Benchmark for UHg2 (P6/mmm)

Lattice constant a
- calculated, PBEsol: 5.061 Å
- lab: 4.986 Å (hexagonal)
- lab: 4.98 Å (AlB2 type)
- lab: 4.99 Å (C32)
- lab: 4.976 Å (diffraction)

Formation energy
- calculated, MACE-MPA-0 (machine-learned potential): 0.13 eV/atom
- calculated, LDA: 0.1 eV/atom
- calculated, HSE06: -0.278 eV/atom
- calculated, PBEsol: 0.085 eV/atom
- calculated, PET-OMat-S (machine-learned potential): 0.115 eV/atom
- calculated, r2SCAN: -0.124 eV/atom
- lab: -3.9 kcal/mol, or -0.0564 eV/atom (formation enthalpy)

Lattice constant c
- calculated, PBEsol: 2.957 Å
- lab: 3.23 Å (C32)
- lab: 3.22 Å (AlB2 type)
- lab: 3.218 Å (diffraction)
- lab: 3.225 Å (hexagonal)